{"compound": "Nb2RuB2", "space_group": "P4/mnc", "method": "r2SCAN meta-GGA", "theoretical electronic band gap [eV]": 0.00}
{"compound": "Cd5Te4Se", "space_group": "I-4", "method": "r2SCAN+rVV10", "density [g/cm^3]": 5.75, "decomposition energy (negative if stable) [meV/atom]": 5, "cohesive energy [eV atom⁻¹]": 2.49}
{"compound": "K5AgI4", "space_group": "I4/m", "method": "HSE06 hybrid DFT", "theoretical minimum direct energy gap [eV]": 3.24}
{"compound": "Sr4Bi2O", "space_group": "I4mm", "method": "r2SCAN+rVV10", "shear modulus [GPa]": 27, "elastic modulus [GPa]": 65}
{"compound": "MnAl3", "space_group": "I4/mmm", "system": "double counting: fixed, kelvin: 600", "method": "r2SCAN+DMFT at 600 K with a fixed double counting", "proportion of states on the magnetic ions at the poorer edge of the DMFT band gap, defined as 0 if the gap is absent or set by a broad band [%]": 0.00}
{"compound": "GeSiS4", "space_group": "I-4", "method": "the RPA on formation and cohesion (on r2SCAN's orbitals)", "RPA atomization energy per atom [eV atom⁻¹]": 3.80, "E_f (RPA) [eV atom⁻¹]": -0.59}
{"compound": "calcium iron hydride", "space_group": "Fm-3m", "method": "r2SCAN+rVV10", "bulk modulus K [GPa]": 66}
{"compound": "ScZr2N3", "space_group": "Immm", "method": "r2SCAN meta-GGA", "heat of formation [eV atom⁻¹]": -2.05}
{"compound": "Li2BiS3", "space_group": "P-1", "method": "HSE06 hybrid DFT", "theoretical electronic band gap [eV]": 2.02}
{"compound": "monoclinic LiYO2", "space_group": "P21/c", "method": "HSE06 hybrid DFT", "theoretical electronic band gap [eV]": 5.80}
{"compound": "ZnInPSe", "space_group": "R3m", "system": "(01-18) surface", "method": "r2SCAN+rVV10", "E_surf [J/m^2]": 0.70}
{"compound": "Ti3Zn2", "space_group": "I4/mmm", "system": "(110) surface", "method": "r2SCAN meta-GGA", "E_surf [J/m^2]": 1.83}
{"compound": "HgNb2O6(201) slab", "space_group": "C2/m", "method": "r2SCAN meta-GGA", "E_surf [J/m^2]": 0.47}
{"compound": "V5Pt(310) slab", "space_group": "C2/m", "method": "r2SCAN meta-GGA", "E_surf [J/m^2]": 2.78}
{"compound": "Li3Ni5O10", "space_group": "P1", "method": "r2SCAN+U", "density [g/cm^3]": 4.76, "decomposition energy (negative if stable) [meV/atom]": 39}
{"compound": "Cs2RbYBr6", "space_group": "Fm-3m", "method": "r2SCAN+rVV10", "density [g/cm^3]": 3.65, "decomposition energy (negative if stable) [meV/atom]": 55, "cohesive energy [eV atom⁻¹]": 3.65}
{"compound": "Ca7Zr(BO3)6", "space_group": "R-3", "method": "r2SCAN meta-GGA", "bulk modulus K [GPa]": 104}
{"compound": "elpasolite Cs2NaYF6", "space_group": "Fm-3m", "system": "(111) surface", "method": "r2SCAN+rVV10", "E_surf [J/m^2]": 0.52}
{"compound": "CdZnMnTe3(001) slab", "space_group": "Imm2", "method": "r2SCAN+rVV10", "E_surf [J/m^2]": 0.48}
{"compound": "Ca5Re2N6", "space_group": "C2/c", "method": "r2SCAN meta-GGA", "total magnetic moment per atom [Bohr magnetons per atom]": 0.00}
{"compound": "ScV2O6", "space_group": "Pnc2", "method": "r2SCAN+U", "theoretical electronic band gap [eV]": 1.02}
{"compound": "Ce2Ni5Ga5", "space_group": "Pmmm", "method": "r2SCAN meta-GGA", "remark": "the magnetic order is undecided", "total magnetic moment per atom [Bohr magnetons per atom]": 0.00}
{"compound": "α-Zr2N2S(01-11) slab", "method": "r2SCAN meta-GGA", "E_surf [J/m^2]": 1.07}
{"compound": "chalcopyrite copper indium sulfide", "method": "r2SCAN+rVV10", "relative total energy ΔE in the α-NaFeO2 structure [meV/atom]": 147}
{"compound": "chalcopyrite zinc silicon arsenide", "system": "light: sun, lifetime: 1, gap: HSE06, bands: semilocal", "method": "HSE06, with r2SCAN's spin-orbit correction", "theoretical bandgap of the PV cell absorber [eV]": 1.71, "observed": "band gap = 1.7 eV"}
{"compound": "phosphorus pentafluoride(20-21) slab", "space_group": "P63/mmc", "method": "r2SCAN+rVV10", "E_surf [J/m^2]": 0.11}
{"compound": "Mo2SbS2", "space_group": "P21/m", "method": "r2SCAN meta-GGA", "mean atomic volume [Å³/atom]": 19.2, "observed": "volume = 18.68 Å³/atom (diffraction)"}
{"compound": "Mg3PtAg2", "space_group": "P-3m1", "method": "r2SCAN meta-GGA", "density [g/cm^3]": 7.85, "decomposition energy (negative if stable) [meV/atom]": 5, "cohesive energy [eV atom⁻¹]": 3.21, "Fermi-level density of states [per eV per atom]": 0.30}
{"compound": "Ag6MnF12(01-12) slab", "space_group": "R-3", "method": "r2SCAN meta-GGA", "E_surf [J/m^2]": 0.34}
{"compound": "Mn4Al11", "space_group": "P-1", "system": "NM calculation", "method": "r2SCAN meta-GGA", "heat of formation [eV atom⁻¹]": -0.17, "observed": "Mn4Al11 (P-1): formation enthalpy = -318.1 kJ/mol"}
{"compound": "Sr2Fe(CN)2", "space_group": "Ibam", "method": "r2SCAN meta-GGA", "heat of formation [eV atom⁻¹]": -0.61}
{"compound": "Ba4Ir2O9", "space_group": "P-3m1", "method": "r2SCAN meta-GGA", "remark": "the magnetic order is undecided", "max. atomic moment [Bohr magnetons]": 0.80, "saturation magnetic polarisation J_s [T]": 0.20, "magnitude of the spin polarization at the Fermi level [%]": 100, "energy by which FM order is favored over the best competing order [meV per magnetic atom]": 2}